Computed values

Within r²SCAN+D3(BJ), carbon diselenide (CSe2) [No. 64] (under 4.5 GPa) is found to have a volume of 22.0 Å³/atom.

Within DFT (LDA), silicon carbide (SiC) [No. 44] (under biaxial strain of -1.5% in the (001) plane) is found to have a volume of 10.9 Å³/atom. Measurements on unstrained SiC (24-layer polytype, R3m) find a volume of 10.37 Å³/atom (diffraction).

AuIn2Cu2Sb [R-3m] was studied in DFT-PBEsol, where its volume equals 19.6 Å³/atom.

Within DFT-r2SCAN, PbSn4S5 [R-3m] is found to have a volume of 25.0 Å³/atom.

Within DFT-PBEsol, B3N2P [No. 119] (under biaxial strain of +1.5% in the (110) plane) is found to have a volume of 7.8 Å³/atom.

Sr3SnSe4 [No. 65] was studied in TM, where its volume equals 29.6 Å³/atom.

ZnPSe [No. 31] was studied in DFT-PBEsol, where its volume equals 18.8 Å³/atom.

Within DFT (LDA), silicon phosphide (SiP) [No. 164] is found to have a volume of 19.2 Å³/atom. When SiP (Cmc21) is measured, the volume is 20.64 Å³/atom (293 K, diffraction).

Hf4N [No. 221] (uniaxial [001] strain of -0.75%) was studied in SCAN+rVV10, where its volume equals 17.5 Å³/atom.

Within DFT-r2SCAN, Ba2C [No. 129] is found to have a volume of 48.1 Å³/atom.

TaNbCN [No. 160] was studied in optB88-vdW, where its volume equals 11.1 Å³/atom.

Within DFT (LDA), ordered Sr0.5Ca0.5Te3 [No. 81] is found to have a volume of 29.6 Å³/atom.